Computed values

| Compound | Space group | Case | Method | Remark | Highest zone-center phonon [cm⁻¹] | experiment |
|---|---|---|---|---|---|---|
| SbAs | R3m | under +1.5% shear between [11-20] and [0001] | r2SCAN meta-GGA | without LO-TO splitting | 198 | - |
| Ge2Si | C2/m | at 8 GPa | DFT (PBE) | without LO-TO splitting | 504 | - |
| BaSrSbCl | P4/mmm | - | PET-OMat-S (machine-learned potential) | without LO-TO splitting | 121 | - |
| RbSrClI2 | P4/mmm | at 4 GPa | DFT (PBE) | without LO-TO splitting | 329 | - |
| WSeTe | - | two-dimensional structure, +1.2% equibiaxial in-plane strain | DFT-LDA | without LO-TO splitting | 284 | - |
| KI | P63/mmc | at 1 GPa | PBE+D3(BJ) | without LO-TO splitting | 157 | KI (Fm-3m): highest zone-centre phonon 101 cm⁻¹ (film, far-infrared transmission) |
| BAlP2 | P-4m2 | under +1.5% shear between [110] and [001] | DFT (PBEsol) | without LO-TO splitting | 667 | - |
| B2 ScAl | - | -1% (001) biaxial strain | DFT (PBEsol) | without LO-TO splitting | 293 | - |
| InBN2 | R-3m | - | PET-MAD-S 1.6 (machine-learned potential) | without LO-TO splitting | 602 | - |
| GeS2 | - | two-dimensional structure, +0.8% equibiaxial in-plane strain | DFT (PBE) | without LO-TO splitting | 449 | - |
| hexagonal-diamond Ge | - | - | DFT-LDA | without LO-TO splitting | 293 | highest zone-centre phonon 299 cm⁻¹ (4-layer polytype, powder, Raman) |
| orthorhombic ZnSb | Pbca | +1% uniaxial strain along [100] | r2SCAN meta-GGA | without LO-TO splitting | 196 | unstrained ZnSb (orthorhombic, Pbca): highest zone-centre phonon 195 cm⁻¹ (single crystal, infrared reflectivity) |
| CeS | Fm-3m | - | SevenNet-l3i5 (machine-learned potential) | without LO-TO splitting | 241 | - |
| SnGe2O6 | C222 | - | DFT (PBEsol) | without LO-TO splitting | 999 | - |
| Cd4S3Te | P3m1 | -2.4% biaxial strain in the (0001) plane | DFT (PBEsol) | without LO-TO splitting | 300 | - |
| LiSnTeSe | R3m | - | DFT (PBE) | without LO-TO splitting | 242 | - |
| FeSbAs | Pmn2_1 | -0.5% (001) biaxial strain | DFT (PBE) | without LO-TO splitting | 301 | - |
| CrFe3O6 | R3 | - | PET-OMat-S (machine-learned potential) | without LO-TO splitting | 638 | - |
| Si5Ge3 | P-43m | at 1.5 GPa | Tersoff (force field) | without LO-TO splitting | 508 | - |
| LiBiO2 | I4_1/amd | - | DFT (PBEsol) | without LO-TO splitting | 328 | - |
| Mg2CdZnO4 | P4/mmm | +3% (001) biaxial strain, out-of-plane dimension fixed | DFT (PBEsol) | without LO-TO splitting | 545 | - |
| LiPbBi | F-43m | - | revPBE | without LO-TO splitting | 150 | - |
| Sr2ZrRuO6 | C2/m | - | MACE-MPA-0 (machine-learned potential) | without LO-TO splitting | 715 | - |
| MgAg2 | Immm | uniaxial [001] strain of -2.25% | r2SCAN meta-GGA | without LO-TO splitting | 227 | - |